At the PET-OMAD-S (machine-learned potential) level, rhombohedral Sr2SeTe in R-3m, No. 166 shows a shear modulus (Hill average) of 23.48 GPa, a Young's modulus (Hill average) of 57.56 GPa, an elastic constant C11 of 63.80 GPa, an elastic constant C12 of 16.16 GPa, an elastic constant C13 of 24.28 GPa and an elastic constant C33 of 57.90 GPa. According to PBEsol, monoclinic NbLaSrBaO6 in Cm, No. 8 has a highest zone-centre vibration of the computed cell of 748.1 cm⁻¹. According to HSE06, AlAu2Cu9 in P-3m1 has a volume of 13.2 Å³/atom. At the r2SCAN level, tetragonal Co2LaSiAs in I4mm, No. 107 shows a lowest optical phonon at the zone centre (negative if imaginary) of 135.9 cm⁻¹. At the HSE06 level, rhombohedral SnRu2Mn in R-3m, No. 166 shows a density of states within about 0.4 eV of the Fermi level of 0.420 states/eV per atom and a largest spin moment on one atom of 4.079 μB. As measured, SnRu2Mn (Fm-3m) has an ordered moment of 3.4 μB (for Mn, 15 K, neutron powder diffraction). According to PBEsol, Sr2IrO3 in Immm (on the lattice of Ba2IrO3) has a lowest optical phonon at the zone centre (negative if imaginary) of 61.42 cm⁻¹. At the r2SCAN level, ZrRh2Li in P4/mmm shows a lowest optical phonon at the zone centre (negative if imaginary) of 120.2 cm⁻¹. At the LAK level, hexagonal MoZrHfN3 in P63mc, No. 186 (remark: doubtful: it includes the strain energy of another functional's geometry) shows a formation energy of -1.17 eV/atom. At the PBEsol level, monoclinic PbCaSr2Te4 in P2/m, No. 10 shows a static dielectric constant of 17.0. According to SevenNet-0 (machine-learned potential), MnC4 in Pnnm (on the lattice of MnB4) has a lowest optical phonon at the zone centre (negative if imaginary) of -498.5 cm⁻¹. At the LAK level, epsilon-SnAg3 (+1% isotropic strain within the (001) plane) shows a calculated band gap of 0.00 eV. Measurements on unstrained SnAg3 (Pmmn) find a band gap of 0 eV (a metal, no gap). At the HSE06 level, InSnSb in P3m1 (+0.75% uniaxial strain along [0001]) shows a calculated band gap of 0.00 eV. At the PBEsol level, tetragonal SnCuIrHf in I-4m2, No. 119 (remark: without LO-TO splitting) shows a highest zone-center phonon frequency of 168 cm-1. According to HSE06, LaCu2HgSi in I4mm (remark: without LO-TO splitting) has a highest zone-center phonon frequency of 301 cm-1. At the SevenNet-0 (machine-learned potential) level, Sc2Se3 in Pnma shows a volume of 21.4 Å³/atom. According to r2SCAN, rhombohedral Sc3RhS6 in R-3, No. 148 (remark: doubtful) has a mean electronic relative permittivity of 11.17 and a long-wavelength refractive index (mean over directions) of 3.343. At the PBEsol level, orthorhombic ZnMg3O4 in Pmm2, No. 25 (under 12 GPa pressure) shows a lowest optical phonon at the zone centre (negative if imaginary) of 69.24 cm⁻¹, a mean lattice thermal conductivity at 300 K of 37.38 W/(m K) and a mean lattice thermal conductivity at 300 K with a single isotope of each element of 39.17 W/(m K). According to SCAN+rVV10, orthorhombic Co5Ta in Cmmm, No. 65 has a density of states within about 0.4 eV of the Fermi level of 0.605 states/eV per atom, a spin polarisation near the Fermi level of -44.33 % and a largest spin moment on one atom of 1.697 μB. At the EDIP (force field) level, 3C-SiC (+0.5% isotropic strain within the (111) plane) (remark: without LO-TO splitting) shows a highest zone-center phonon frequency of 1092 cm-1. As measured, unstrained SiC (3C (zinc blende), F-43m) has a highest zone-centre phonon of 797.5 cm⁻¹ (292 K, FTIR reflectance). At the SevenNet-l3i5+D3(BJ) (machine-learned potential) level, Ba2PbF6 in Immm shows a formation energy of -3.47 eV/atom. At the MS0 level, monoclinic Li2SrGeS2Se2 in C2, No. 5 (-2% isotropic strain within the (001) plane) shows an energy relative to the unstrained cell of 5.456 meV/atom and a mean in-plane stress, positive in tension of -1.690 GPa. According to r2SCAN, rhombohedral Cr2S3 in R-3c, No. 167 has a volume of 17.1 Å³/atom. According to PET-OMat-S (machine-learned potential), TaWNb2C4 in P3m1 has a shear modulus (Hill average) of 136.8 GPa, a Young's modulus (Hill average) of 355.3 GPa, an elastic constant C11 of 494.2 GPa, an elastic constant C12 of 187.6 GPa, an elastic constant C13 of 159.9 GPa and an elastic constant C33 of 661.5 GPa. At the SevenNet-l3i5 (machine-learned potential) level, Sc3TiBi2P2 in P3m1 shows a formation energy of -1.03 eV/atom. At the vdW-DF3-opt1 level, tetragonal IrHf in P4/mmm, No. 123 shows a volume of 17.0 Å³/atom. According to PBEsol, orthorhombic AlGa2P2As in Imm2, No. 44 (+3% biaxial strain parallel to (010), zero out-of-plane strain) has a lowest optical phonon at the zone centre (negative if imaginary) of 97.36 cm⁻¹. At the HSE06 level, CaBeZn2S4 in P3m1 shows a calculated smallest direct gap of 3.416 eV. At the GFN1-xTB (tight binding) level, cubic SnSi7C8 in F-43m, No. 216 (remark: without LO-TO splitting) shows a highest zone-center phonon frequency of 752 cm-1. According to AM05, hexagonal SrLiP in P-6m2, No. 187 (+2.4% biaxial strain parallel to (11-20), zero out-of-plane strain) has an energy relative to the unstrained cell of 8.455 meV/atom and a mean in-plane stress, positive in tension of 2.362 GPa. According to r2SCAN+rVV10, monoclinic Sn2Te2Se in C2/m, No. 12 has a volume of 29.8 Å³/atom. According to r2SCAN, tetragonal Pd2LaBa in P4/mmm, No. 123 has a resistivity from phonons at 300 K (in the basal plane) of 23.92 μΩ cm, a resistivity from phonons at 300 K (along c) of 38.77 μΩ cm, an electron-phonon coupling constant λ of 0.404 and an electrons' mean free path at 300 K of 7.202 nm. According to PBEsol, orthorhombic Mg5S3SeTe in Imm2, No. 44 (under +2.25% shear between [100] and [010]) has a lowest optical phonon at the zone centre (negative if imaginary) of 44.39 cm⁻¹, a mean electronic relative permittivity of 4.657 and a long-wavelength refractive index (mean over directions) of 2.158.